SnWS$_4$ (space group P2/m) was studied in LDA, where its calculated VBM–CBM gap equals 0.00 eV. HfPtS$_4$ (space group P2/m) was studied in GW (G₀W₀@PBE), where its calculated VBM–CBM gap equals 1.41 eV. Within r²SCAN, Co$_3$NiSi$_4$ (space group R3) ((0001) in-plane biaxial strain of -1.5%) is found to have a density of states within about 0.2 eV of the Fermi energy of 0.392 states/eV per atom. CoPd (space group R$\bar{3}$m) (-0.5% strain applied along the [0001] axis) was studied in GGA-PBEsol, where its density of states within about 0.2 eV of the Fermi energy equals 1.082 states/eV per atom, its average band velocity magnitude at E$_F$ equals 3.557 10⁵ m/s, its spin polarisation near the Fermi level equals -73.71 %, its largest on-site spin moment equals 1.907 Bohr magnetons, its energy relative to the unstrained structure equals 0.375 meV per atom and its σ (uniaxial, tension positive) equals -1.688 GPa. In experiments on unstrained CoPd (phase not stated), the ordered moment is 2 μB (for Co, neutron diffraction). B2 AlCo (space group Pm$\bar{3}$m) was studied in GGA-PBE, where its bulk elastic modulus equals 180 GPa. In experiments on it, the bulk modulus is 162 GPa (CsCl type). PbSi3C (space group C2/m) was studied in rev-vdW-DF2, where its atomic volume equals 18.5 Å³/atom. Ba2LaAg5Te6 (space group C2/m) was studied in MS2, where its calculated smallest direct gap equals 1.170 eV. Within PET-OMat-S (machine-learned potential), CdHgTe$_2$ (space group P4/mmm) (-0.75% strain applied along the [001] axis) is found to have an energy relative to the unstrained structure of 0.365 meV per atom and a σ (uniaxial, tension positive) of -0.540 GPa. NaLiC$_2$ (space group Imm2) was studied in PW91, where its calculated smallest direct gap equals 3.564 eV. HfTiS$_4$ (space group P2/m) (at p = 4 GPa) was studied in SevenNet-0+D3(BJ) (machine-learned potential), where its atomic volume equals 18.2 Å³/atom. In$_2$AlAsSb$_2$ (space group P3m1) was studied in PET-OMat-S (machine-learned potential), where its atomic volume equals 32.0 Å³/atom. Li$_4$RuIrO$_6$ (space group C2) was studied in GGA-PBEsol (remark: doubtful: it includes the strain energy of another functional's geometry), where its formation energy from the elements equals -1.53 eV per atom. monoclinic Sn2Ge2SSeTe2 (space group Pm) was studied in rev-vdW-DF2, where its atomic volume equals 27.3 Å³/atom. Within GGA-PBE, LaTiO$_2$Te (space group P4/mmm) is found to have a density of states within about 0.2 eV of the Fermi energy of 0.442 states/eV per atom, a spin polarisation near the Fermi level of 7.14 % and a largest on-site spin moment of 0.101 Bohr magnetons. willemite-II silicon nitride (space group I$\bar{4}$3d) (at p = 6 GPa) was studied in GGA-PBEsol, where its lowest Γ-point phonon frequency excluding acoustic modes (imaginary reported as negative) equals 270.7 cm⁻¹ and its mean clamped-ion dielectric constant equals 4.698. Experiment gives Si3N4 (amorphous) at ambient pressure an electronic permittivity of 3.8. Within WC, MoReTe$_4$ (space group P$\bar{6}$m2) is found to have a density of states within about 0.2 eV of the Fermi energy of 0.618 states/eV per atom, a spin polarisation near the Fermi level of 11.35 % and a largest on-site spin moment of 0.270 Bohr magnetons. Within PBE+D3(BJ), SbVS4 (space group P63/mmc) is found to have an atomic volume of 19.3 Å³/atom. Hf$_4$CoIr$_3$Sb$_4$ (space group P$\bar{4}$3m) (+3% uniaxial deformation along [111], cell otherwise fixed) was studied in GGA-PBEsol, where its electron effective mass m* equals 1.90 m_0. Within PW91, a freestanding sheet of CdMnCl$_4$ (in-plane ε$_{xx}$ = ε$_{yy}$ = +1.2%) is found to have a net magnetization of 0.83 μ_B/atom. Within GGA-PBE, WRuCuAl (space group Pmmm) (at 2.5 GPa) is found to have a density of states within about 0.2 eV of the Fermi energy of 0.480 states/eV per atom and an average band velocity magnitude at E$_F$ of 4.990 10⁵ m/s. Within GGA-PBE, Cu5NiSn2 (space group Pmm2) (-0.8% uniaxial strain along [010]) is found to have a unit-cell edge length a of 4.342 angstrom, a cell length b of 5.368 angstrom, a unit-cell parameter c of 4.883 angstrom, a density ρ of 8.956 g/cc, an avg. NN distance r$_{NN}$ of 2.624 angstrom and a shortest Sn–X distance (X in the first shell) of 2.676 angstrom. Within GGA-PBE, BaMg2Bi2 (space group P-3m1) (+3% biaxial strain in the (0001) plane) is found to have a unit-cell edge length a of 5.067 angstrom, a unit-cell parameter c of 8.167 angstrom, a density ρ of 5.523 g/cc, an avg. NN distance r$_{NN}$ of 3.100 angstrom, a shortest Ba–X distance (X in the first shell) of 3.629 angstrom and a maximum first-shell bond length around barium of 3.629 angstrom. Measurements on unstrained BaMg2Bi2 (Al2CaSi2 type, P-3m1) find a density of 5.95 g/cm³ (X-ray density). Measurements on unstrained BaMg2Bi2 (P-3m1) find a = 4.86, c = 8.22 Å (diffraction). Within GGA-PBEsol, MnCoNi$_6$ (space group Pmm2) (-1% strain applied along the [010] axis) is found to have a net magnetization of 1.05 μ_B/atom. Within r²SCAN, AlB2-type MgB2 (space group P6/mmm) is found to have a Debye temperature (elastic) of 1104 K. Experimentally, it has a Debye temperature of 750 K (AlB2 type, calorimetric, specific heat).